{"compound": "Co1 Ni1 O3", "space_group": "P-1, #2", "method": "r²SCAN+U", "calculated band-gap energy [eV]": 1.00}
{"compound": "Ba2Zn3Ga5", "space_group": "P-4m2", "method": "r²SCAN+rVV10", "volume [Å³ per atom]": 21.7}
{"compound": "CdGaAsS", "space_group": "R3m", "method": "HSE", "calculated minimum direct energy gap [eV]": 1.36, "crystal density [g cm⁻³]": 4.99}
{"compound": "Ge1 O4 Ti1", "space_group": "Cmmm, #65", "method": "r²SCAN+rVV10", "shear modulus G [GPa]": 133, "elastic modulus (E) [GPa]": 339}
{"compound": "scandium iodide (ScI3)", "space_group": "P63/mmc, #194", "method": "r²SCAN+rVV10", "volume [Å³ per atom]": 44.8}
{"compound": "Pt3 Sc2 Ti1(114)", "space_group": "Immm, #71", "method": "GGA-PBEsol", "work function φ [eV]": 3.90}
{"compound": "Ge1 Se2 Sr1(112)", "space_group": "Pmc21, #26", "method": "r²SCAN", "surface energy [J/m2]": 0.45}
{"compound": "ordered In0.75Ga0.25Bi", "space_group": "P-43m, #215", "method": "r²SCAN+rVV10", "volume [Å³ per atom]": 36.2}
{"compound": "Co2 La4 Sn5", "space_group": "Amm2, #38", "method": "r²SCAN", "largest local moment [μ_B]": 1.73, "saturation magnetic polarisation Js [T]": 0.00, "magnitude of the spin polarization at the Fermi level [%]": 0.00, "E(lowest non-FM order) − E(FM) [meV per magnetic atom]": -20}
{"compound": "In1 O28 Si8 Ti7", "space_group": "C2, #5", "method": "r²SCAN+U", "crystal density [g cm⁻³]": 3.79}
{"compound": "monoclinic Nb6C5", "method": "r²SCAN", "crystal density [g cm⁻³]": 7.62, "decomposition energy ΔEd (compound minus competing phases) [meV atom⁻¹]": -66, "cohesive energy per atom [eV per atom]": 7.66, "Fermi-level density of states [per eV per atom]": 0.36}
{"compound": "lithium zirconium nitride (Li2ZrN2)", "space_group": "P-3m1, #164", "method": "HSE", "E_form [eV per atom]": -1.22}
{"compound": "Cd1 Fe2 O9 P2", "space_group": "Pnma, #62", "method": "r²SCAN+U", "E_form [eV per atom]": -2.12}
{"compound": "Fe1 Ga1", "space_group": "R-3m, #166", "method": "r²SCAN", "total magnetic moment per atom [μB/atom]": 1.18}
{"compound": "In2TeSe4", "space_group": "P1", "system": "no spin", "method": "r²SCAN", "volume [Å³ per atom]": 31.7}
{"compound": "Mg3NiO4", "space_group": "Pm-3m", "method": "r²SCAN+U, with HSE06's ε∞", "static k value": 10.0}
{"compound": "B1 P1 Si2", "space_group": "I-42d, #122", "method": "r²SCAN+rVV10", "E_form [eV per atom]": -0.21}
{"compound": "Cu2 K1 S4 V1", "space_group": "Ama2, #40", "method": "r²SCAN", "shear modulus G [GPa]": 12, "elastic modulus (E) [GPa]": 32}
{"compound": "Ga5 Ti2 Zr1", "space_group": "I4/mmm, #139", "method": "r²SCAN", "total magnetic moment per atom [μB/atom]": 0.00}
{"compound": "Co1 I12 Tb7", "space_group": "R-3, #148", "method": "HSE", "remark": "4f levels left out", "calculated band-gap energy [eV]": 0.75}
{"compound": "Ge1 O32 Sr16 V7", "space_group": "P-1, #2", "method": "r²SCAN+U", "bulk modulus K [GPa]": 133}
{"compound": "Ni4 Sb4 Ti3(102)", "space_group": "I-42m, #121", "method": "the study of adsorption in HSE06+D4 (starting from r²SCAN's structures)", "adsorption energy of chlorine from HSE06 with the D4 dispersion correction [eV]": -2.79}
{"compound": "wurtz-stannite Li2CdGeS4", "expt.": "volume 21.10 Å³/atom (296 K, diffraction)", "method": "r²SCAN+rVV10", "volume [Å³ per atom]": 21.0}
{"compound": "wurtz-stannite Ag2CdSiS4", "system": "substitutional Pt impurity at the Ag site", "method": "the study of a defect in HSE06 (with r²SCAN's lattice and size correction)", "depth of the defect donor level from the conduction band edge (HSE06 hybrid functional) [eV]": 1.62, "defect acceptor ionization energy EA − EV calculated with HSE06 [eV]": 1.24, "HSE06 trap depth of the deepest defect level, relative to the nearest band edge [eV]": 0.98}
{"compound": "As1 La1 Pd1(10-13)", "space_group": "P63/mmc, #194", "method": "r²SCAN", "work function φ [eV]": 2.50}
{"compound": "Be1 O4 Zn3", "space_group": "I-42m, #121", "method": "r²SCAN+rVV10", "surface energy γ of the (001) face with its energetically favored termination [J/m2]": 2.083}
{"compound": "Cu3 Se4 Si1", "space_group": "I-42m, #121", "method": "HSE06+D3", "crystal density [g cm⁻³]": 5.59}
{"compound": "Mo3 Nb3 Ru1 V1", "space_group": "Pmmm, #47", "system": "treated as non-magnetic", "method": "r²SCAN", "crystal density [g cm⁻³]": 9.40, "cohesive energy per atom [eV per atom]": 6.09, "Fermi-level density of states [per eV per atom]": 0.538}
{"compound": "Ga1 S4 Sc6", "space_group": "Cmcm, #63", "method": "GGA-PBEsol", "calculated band-gap energy [eV]": 0.00}
{"compound": "Eu1 La2 O3", "space_group": "P-3m1, #164", "method": "r²SCAN+rVV10", "remark": "the magnetic order is undecided", "total magnetic moment per atom [μB/atom]": 1.17}
{"compound": "AgZn2BO4", "space_group": "I-42m", "method": "r²SCAN", "lowest energy change on exchanging the positions of two dissimilar atoms [eV]": 0.99}
{"compound": "ScRh4In3", "space_group": "Im-3m", "system": "(321) surface", "method": "r²SCAN", "surface energy [J/m2]": 1.64}